First-principles data

With PBEsol, we obtain for rhombohedral ordered Mg0.5Zn0.5O in R3m, No. 160 (biaxial ε∥ = +2.4%, (0001) plane) a min. optical phonon freq. at Γ (imag. as negative) of 75.26 1/cm, an average high-frequency dielectric constant of 3.996 and a directionally averaged long-wavelength refractive index of 1.999. Calculations on rhombohedral Ga7P5As2 in R3m, No. 160 (biaxial ε∥ = +3%, (10-10) plane) with LAK yield a calculated Eg^dir of 1.331 eV. Calculations on trigonal K4SbTaO6 in P3, No. 143 (-4.5% uniaxial deformation along [0001]) with LDA yield a calculated Eg^dir of 3.117 eV. With PBE, we obtain for cubic Y3Ni6Si2 in Im-3m, No. 229 (+2.4% uniaxial deformation along [111]) (remark: doubtful) an average strain perpendicular to the loading direction of -0.599 %. Calculations on a free-standing 2D crystal of ZrSnO4 with AM05 yield an electron affinity of 5.57 eV. Calculations on monoclinic V2Ni2AgO8 in P2_1/c, No. 14 with r2SCAN yield a maximum atom-resolved spin moment of 1.680 μ_B. With MACE-MPA-0+D3(BJ) (machine-learned potential), we obtain for tetragonal Li2TaPO6 in P4/m, No. 83 (at p = 4 GPa) a min. optical phonon freq. at Γ (imag. as negative) of -493.0 1/cm. With BLYP+D3(BJ), we obtain for SiO2 in C2 a volume per atom of 16.9 Å³/atom. Experiment gives SiO2 (P3121) a volume of 12.58 Å³/atom (diffraction). With LDA, we obtain for orthorhombic GaAl2B2As5 in Imm2, No. 44 (remark: without LO-TO splitting) a highest-frequency Γ mode without LO–TO splitting of 618 1/cm. Calculations on tetragonal IrAgCuAl9 in P4mm, No. 99 (biaxial ε∥ = +0.75%, (001) plane) with MACE-MPA-0 (machine-learned potential) yield a volume per atom of 15.3 Å³/atom. Calculations on hexagonal ordered W0.25Mo0.75S2 in P-6m2, No. 187 with optB88-vdW yield a calculated Eg^dir of 1.396 eV. Calculations on monoclinic In2Ga3AlSb6 in Cm, No. 8 with PBEsol yield a ρ_calc of 5.402 g/cm^3, an average nearest-neighbor distance ⟨dNN⟩ of 2.679 angstrom, a unit-cell edge length a of 16.41 angstrom, a lattice parameter b of 4.410 angstrom, a c-axis lattice parameter of 10.57 angstrom and an interaxial angle β in the conventional cell of 105.9 °. With PET-OMAD-S (machine-learned potential), we obtain for hexagonal ordered Hg0.5Mg0.5S in P6_3mc, No. 186 an elastic modulus C44 of 12.84 GPa, a VRH Poisson's ratio of 0.378, an isotropic aggregate VP of 3.926 km s⁻¹, a polycrystalline shear wave velocity of 1.741 km s⁻¹ and a ΘD (elastic) of 203.1 K. With PBE, we obtain for V6FePt in Pm-3 a density of states N(E) averaged over approximately EF ± 0.2 eV of 0.745 states/eV per atom. With PBEsol, we obtain for cubic Co4N in P-43m, No. 215 a density of states N(E) averaged over approximately EF ± 0.2 eV of 1.091 states/eV per atom, a spin polarization P close to the Fermi level of -35.65 % and a maximum atom-resolved spin moment of 0.905 μ_B. Experiment gives Co4N (Pm-3m) an ordered moment of 1.75 μB (film, for Co, 17 K, polarised neutron reflectivity at 0.5 T). With PBEsol, we obtain for RuCoNi in P21/m (+1.5% biaxial strain in the (100) plane) a maximum distance from Co to its first-shell neighbors of 2.594 angstrom and an εzz (z normal to the (100) plane) of -0.982 %. Calculations on cubic NaH in Fm-3m, No. 225 (biaxial ε∥ = -2.25%, (001) plane) with PBE yield a calculated band gap of 3.40 eV. Calculations on bcc Ru with PBE (remark: doubtful: the cell is unstable against strain in DFT) yield an elastic modulus C11 of 52.71 GPa, an elastic modulus C12 of 397.3 GPa and an elastic modulus C44 of 178.2 GPa. With PBEsol, we obtain for sudburyite (PdSb) (at p = 4 GPa) a volume per atom of 19.5 Å³/atom. In experiments on PdSb (P63/mmc) at ambient pressure, the volume is 20.10 Å³/atom (diffraction). Calculations on NaNi5F12 in Cmmm with r2SCAN yield a net magnetic moment μ of 0.61 μ_B/atom. With PBE, we obtain for monoclinic Sn2Si4C5Ge in Pm, No. 6 (-0.5% uniaxial deformation along [100]) a maximum distance from C to its first-shell neighbors of 2.215 angstrom and an average strain perpendicular to the loading direction of 0.090 %. Calculations on orthorhombic Hg3SSeTe in Imm2, No. 44 with PBE+D3(BJ) (remark: doubtful: it includes the strain energy of another functional's geometry) yield a heat of formation of -0.17 eV atom⁻¹. Calculations on monoclinic HfTi2NiSi4 in Pm, No. 6 with PET-OMat-S (machine-learned potential) yield a bulk modulus B0 of 144 GPa. With GW (G0W0 from PBE), we obtain for orthorhombic ordered AlP0.75As0.25 in Amm2, No. 38 a calculated band gap of 2.08 eV. Calculations on orthorhombic Fe3Pt4Ni5 in Pmmm, No. 47 ([001] axis strained by +2.4%, remaining dimensions unchanged) with PBEsol yield a net magnetic moment μ of 1.15 μ_B/atom. With MACE-MPA-0 (machine-learned potential), we obtain for tetragonal PbSrTa2O6 in P4/mmm, No. 123 a heat of formation of -2.63 eV atom⁻¹. Calculations on rhombohedral ZrTi2MoN4 in R3m, No. 160 (biaxial ε∥ = +1.2%, (10-10) plane) with LDA yield a density of states N(E) averaged over approximately EF ± 0.2 eV of 0.465 states/eV per atom. With PBE, we obtain for zinc-blende AgBr a ρ_calc of 4.966 g/cm^3, an average nearest-neighbor distance ⟨dNN⟩ of 2.732 angstrom, a unit-cell edge length a of 6.309 angstrom and a mean bond length between the Br site and its 4 nearest neighbours of 2.732 angstrom. When AgBr (cubic, Fm-3m) is measured, the density is 6473 kg/m³ (293 K). With WC, we obtain for a free-standing 2D crystal of TiSnS4 (strained -1.2% along both in-plane axes) an electron work function of 6.18 eV. With PBEsol, we obtain for RuAl2 in Fddd (-2% uniaxial strain along [100]) (remark: without LO-TO splitting) a highest-frequency Γ mode without LO–TO splitting of 479 1/cm. With r2SCAN, we obtain for monoclinic CuAl2B6 in C2/m, No. 12 a calculated band gap of 0.00 eV. With LAK, we obtain for monoclinic Ge2Sb2Te5 in Cm, No. 8 (remark: doubtful: it includes the strain energy of another functional's geometry) a heat of formation of 0.05 eV atom⁻¹. Experiment gives Ge2Sb2Te5 (layered tetradymite-like, P-3m1) a formation enthalpy of -96.16 kJ/mol (298 K, silver-saturated, extrapolated from 455-505 K, EMF of galvanic cells).